HSE06 gives K2Nb4Mo2O17 (P-3m1) a net spin moment of 0.0 μB per atom.
r²SCAN gives orthorhombic Ba2O5Te (No. 62) a net spin moment of 0.0 μB per atom.
r²SCAN gives orthorhombic CsCuMgTe2 (No. 67) a net spin moment of 0.0 μB per atom.
r²SCAN+rVV10 gives the neutral O vacancy (Vac(O)) in tetragonal yttrium orthovanadate (No. 141) (O-rich) a ΔEf of 5.8 eV.
evGW0 gives 2H-SiC (P63mc) a calculated Eg of 3.6 eV. When SiC (P63mc) is measured, the band gap is 3.2 eV (2H).
r²SCAN gives orthorhombic IrPd2Sb3 (No. 62) a net spin moment of 0.0 μB per atom.
r²SCAN predicts that rhombohedral AlLaO6SrZr (No. 146) has a volume of 12 Å³ per atom.
r²SCAN+rVV10 predicts that Bi2S3 (R-3m) has a volume of 26 Å³ per atom. Experiment gives Bi2S3 (Pnma) a volume of 25.36 Å³/atom (diffraction).
r²SCAN predicts that a (121)-oriented orthorhombic Be2Ni4Si2Ta3 surface (No. 71) (no spin) has a surface energy per unit area of 2.3 J m-2.
r²SCAN+U gives a (010)-oriented triclinic Ce3O16P4 surface (No. 2) (on: cation) a cation-site NH3 adsorption energy of -0.80 eV.
r²SCAN+rVV10 gives calcite (calcium carbonate) a D_calc of 2.75 g/cm³, a signed distance to the hull of all other phases (positive above) of 10 meV per atom and a cohesive energy (E_coh) of 6.15 eV/atom. In experiments on it, the density is 2.71 g/cm³ (calcite, 298 K) and the cohesive energy is 2849.3 kJ/mol (298 K, enthalpy of atomisation at 298.15 K).
r²SCAN predicts that rhombohedral Ca4I3KP2 (No. 166) has a calculated Eg of 2.1 eV.
HSE06, as a correction to r²SCAN+rVV10 predicts that a (010)-oriented orthorhombic Cs2Sb2Si surface (No. 72) (remark: about 0.5 eV less on a face of like energy) has a HSE06 ionization potential of 2.69 eV and a HSE06 electron affinity of 1.49 eV.
HSE06 predicts that orthorhombic strontium plumbate (No. 62) has a calculated Eg of 1.4 eV. In the lab, it shows a band gap of 1.76 eV (optical).
r²SCAN predicts that the (112) surface of NdMgGa2 (I41/amd) has a surface energy per unit area of 1.1 J m-2.
r²SCAN predicts that trigonal HfNSc2 (No. 156) (remark: the magnetic order is undecided) has a net spin moment of 0.1 μB per atom.
r²SCAN predicts that ZnAl2O4 spinel (Fd-3m) has an optical dielectric constant calculated with r2SCAN of 3.22.
r²SCAN+rVV10 gives a (210)-oriented cubic IrPrTe surface (No. 216) a surface energy per unit area of 1.1 J m-2.
r²SCAN gives a (1-10)-oriented triclinic Cu4Mo5O17 surface (No. 2) a surface energy per unit area of 0.4 J m-2.
r²SCAN+rVV10 predicts that CrW2Mo2O15 (P-1) has a net spin moment of 0.0 μB per atom.
r²SCAN+rVV10 predicts that a (221)-oriented A15 niobium-germanium surface has a surface energy per unit area of 2.4 J m-2.
G0W0 with spin-orbit coupling predicts that rhombohedral AlCa2NbO6 (No. 146) has a calculated Eg of 6.2 eV.
r²SCAN predicts that wurtzite-derived zinc titanium nitride has a bulk modulus K of 171 GPa.
HSE06+D3 predicts that InGa3O6 (R3m) has a calculated smallest valence-to-conduction band separation at the same k-point of 3.67 eV, a calculated Eg^SOC of 3.60 eV, a D_calc of 6.56 g/cm³ and a signed distance to the hull of all other phases (positive above) of 68 meV per atom. Experiment gives (In0.25Ga0.75)2O3 (alloy) a band gap of 4.55 eV (PLD film). Experiment gives In0.5Ga1.5O3 (alloy, monoclinic beta-Ga2O3 type (dominant), C2/m) a band gap of 4.55 eV (film).